DFT results

HfZn2Ge (space group P4/mmm, #123) by DFT-HSE06 → computed E_gap 0.00 eV
BeZn3S4 (space group R3m, #160), uniaxial [1-100] strain of +1.6% by PBE0 → computed E_gap 4.44 eV
B2 NiAl (space group Pm-3m), +2% uniaxial strain along [110], other dimensions held by optB88-vdW → computed E_gap 0.00 eV; vs observed: unstrained NiAl (CsCl structure, Pm-3m): band gap = 0 eV (metallic, no gap)
MoCrN (space group P4/nmm, #129), lattice fixed to that of NbCrN by SCAN → computed E_gap 0.00 eV
GeTe (space group Cmc21), on the lattice of SiTe by r²SCAN+rVV10 → computed E_gap 0.00 eV; vs observed: unstrained GeTe (amorphous): optical gap = 0.5 eV (300 K, photon energy where absorption coefficient is 100 cm-1, optical absorption)
Ag2HfWO6 (space group R-3, #148), lattice fixed to that of Na2HfWO6 by DFT-HSE06 → computed E_gap 3.06 eV
AlGaTe3 (space group Cc, #9), +2% equibiaxial strain in (100), other strain components zero by HSE12s → computed E_gap 1.21 eV
Y3PdZn2 (space group P4/mmm, #123) by HISS → computed E_gap 0.00 eV
Sr2MgAl2In (space group Cm, #8) by r²SCAN+SOC → computed E_gap 0.00 eV
cubic BaOsO3, external pressure of 16 GPa by DFT-HSE06 → computed E_gap 0.00 eV; vs observed: BaOsO3 (Pm-3m) at ambient pressure: band gap = 0 eV (a metal, no gap)
Sr2CdS3 (space group Immm) by GW (G0W0@r²SCAN) → computed E_gap 3.37 eV
InScGe2O7 (space group C2), on the lattice of YScGe2O7 by r²SCANh → computed E_gap 4.28 eV